| Formula | Symmetry | Theory | Remark | Result | lab value |
|---|---|---|---|---|---|
| tetragonal AgInTe2 (silver indium ditelluride) | I-42d, no. 122 | r2SCAN meta-GGA | - | stiffness matrix element C44 20.17 GPa; isotropic Poisson ratio (VRH) 0.345; polycrystalline longitudinal elastic wave velocity vl 3.222 km/s; polycrystalline transverse sound velocity 1.568 km/s; Debye temperature from elastic constants 161.8 K | longitudinal speed of sound = 3.12 km/s (at room temperature, by ultrasonic pulse-echo, on a polycrystal), transverse speed of sound = 1.504 km/s (polycrystal, 295 K, ultrasonic pulse-echo), Debye temperature = 156 K (chalcopyrite, calorimetric, 0 K value, low-temperature specific heat) |
| InSc2AlO6 | R3 | SevenNet-l3i5 (machine-learned potential) | - | stiffness matrix element C44 79.23 GPa; highest zone-center phonon frequency of the computed cell 643.5 cm^-1; E_mix (ref. InSc3O6 and InAl3O6, both R3) 17.97 meV atom⁻¹; isotropic Poisson ratio (VRH) 0.298; polycrystalline longitudinal elastic wave velocity vl 7.621 km/s; polycrystalline transverse sound velocity 4.090 km/s | - |
| rhombohedral CdSnO3 (cadmium metastannate) | R32, no. 155 | MACE-MPA-0 (machine-learned potential) | - | stiffness matrix element C44 45.91 GPa | - |
| trigonal Ti2TaSi3C6 | P3m1, no. 156 | PET-OMAD-S (machine-learned potential) | - | stiffness matrix element C44 49.59 GPa; isotropic Poisson ratio (VRH) 0.307 | - |
| rhombohedral ordered Hf0.6Zr0.4C | R-3m, no. 166 | PET-OMAD-S (machine-learned potential) | - | stiffness matrix element C44 178.3 GPa | - |
| NbSiC2 | R3m | PET-OMAD-S (machine-learned potential) | - | stiffness matrix element C44 47.89 GPa | - |
| trigonal In3P2As | P-3m1, no. 164 | GFN1-xTB (tight binding) | - | stiffness matrix element C44 93.17 GPa; isotropic Poisson ratio (VRH) 0.301 | - |
| trigonal LuGdO3 | P3m1, no. 156 | MACE-MPA-0 (machine-learned potential) | - | stiffness matrix element C44 74.94 GPa; isotropic Poisson ratio (VRH) 0.388 | - |
| rhombohedral Tl4CdAs4Se | R3m, no. 160 | MACE-MPA-0+D3(BJ) (machine-learned potential) | - | stiffness matrix element C44 8.16 GPa; highest zone-center phonon frequency of the computed cell 201.5 cm^-1 | - |
| LaGe2TaO8 | I-4m2 | DFT (PBEsol) | - | stiffness matrix element C44 54.33 GPa; highest zone-center phonon frequency of the computed cell 862.9 cm^-1; isotropic Poisson ratio (VRH) 0.338; polycrystalline longitudinal elastic wave velocity vl 6.417 km/s; polycrystalline transverse sound velocity 3.171 km/s; Debye temperature from elastic constants 455.3 K | - |
| trigonal ordered AlP0.5Sb0.5 | P3m1, no. 156 | MACE-MPA-0 (machine-learned potential) | - | stiffness matrix element C44 30.69 GPa | - |
| GaAlO3 | R32 | r2SCAN meta-GGA | - | stiffness matrix element C44 113.0 GPa; isotropic Poisson ratio (VRH) 0.277; polycrystalline longitudinal elastic wave velocity vl 8.885 km/s; polycrystalline transverse sound velocity 4.937 km/s; Debye temperature from elastic constants 785.1 K | - |
| PbSiC2 | P3m1 | PET-MAD-S 1.6+D3(BJ) (machine-learned potential) | - | stiffness matrix element C44 63.60 GPa | - |
| rhombohedral GaIn2ScO6 | R3, no. 146 | SevenNet-0 (machine-learned potential) | - | stiffness matrix element C44 57.36 GPa; highest zone-center phonon frequency of the computed cell 588.6 cm^-1; E_mix (ref. ScIn3O6 and ScGa3O6, both R3) 16.99 meV atom⁻¹; isotropic Poisson ratio (VRH) 0.339; polycrystalline longitudinal elastic wave velocity vl 6.331 km/s; polycrystalline transverse sound velocity 3.127 km/s | - |
| rhombohedral In3ScO6 | R3, no. 146 | DFT (PBEsol) | - | stiffness matrix element C44 65.45 GPa; isotropic Poisson ratio (VRH) 0.328; polycrystalline longitudinal elastic wave velocity vl 6.339 km/s; polycrystalline transverse sound velocity 3.206 km/s; Debye temperature from elastic constants 461.6 K | - |
| chalcopyrite zinc germanium diarsenide | - | r2SCAN meta-GGA | - | stiffness matrix element C44 57.00 GPa; isotropic Poisson ratio (VRH) 0.240; polycrystalline longitudinal elastic wave velocity vl 4.923 km/s; polycrystalline transverse sound velocity 2.879 km/s; Debye temperature from elastic constants 336.5 K | transverse speed of sound = 2.73 km/s, Debye temperature = 263 K (from elastic constants) |
| rhombohedral B2NP | R3m, no. 160 | PET-MAD-S 1.6 (machine-learned potential) | - | stiffness matrix element C44 176.6 GPa; isotropic Poisson ratio (VRH) 0.209; theoretical Vickers hardness (Hv, empirical model) 24.46 GPa; polycrystalline longitudinal elastic wave velocity vl 11.86 km/s; polycrystalline transverse sound velocity 7.194 km/s; Debye temperature from elastic constants 1145 K | - |
| rhombohedral SnCdPAs | R3m, no. 160 | PET-OMat-S (machine-learned potential) | - | stiffness matrix element C44 17.10 GPa; isotropic Poisson ratio (VRH) 0.365; polycrystalline longitudinal elastic wave velocity vl 3.616 km/s; polycrystalline transverse sound velocity 1.669 km/s; Debye temperature from elastic constants 183.7 K | - |
| rhombohedral Bi2Pt2LaLu | R3m, no. 160 | SevenNet-l3i5 (machine-learned potential) | - | stiffness matrix element C44 25.90 GPa | - |
| rhombohedral ordered Mg0.5Zn0.5SiO3 | R3, no. 146 | rigid-ion Morse (force field) | - | stiffness matrix element C44 63.71 GPa; highest zone-center phonon frequency of the computed cell 920.5 cm^-1; isotropic Poisson ratio (VRH) 0.322; polycrystalline longitudinal elastic wave velocity vl 8.249 km/s; polycrystalline transverse sound velocity 4.229 km/s; Debye temperature from elastic constants 673.9 K | - |
| trigonal Ga2In4P3As3 | P3m1, no. 156 | PET-MAD-S 1.6+D3(BJ) (machine-learned potential) | - | stiffness matrix element C44 28.07 GPa; isotropic Poisson ratio (VRH) 0.290; theoretical Vickers hardness (Hv, empirical model) 4.776 GPa | - |
| tetragonal NiCoCaAs2 | I-4m2, no. 119 | MACE-MPA-0 (machine-learned potential) | - | stiffness matrix element C44 29.27 GPa | - |
| TiRuRhAl | P4mm | r2SCAN meta-GGA | doubtful: differences from other cells or methods may come from unequal k-meshes, smearings or other settings | stiffness matrix element C44 105.9 GPa | - |
| rhombohedral MoSi7C8 | R3m, no. 160 | PET-MAD-S 1.6 (machine-learned potential) | - | stiffness matrix element C44 117.1 GPa; isotropic Poisson ratio (VRH) 0.213 | - |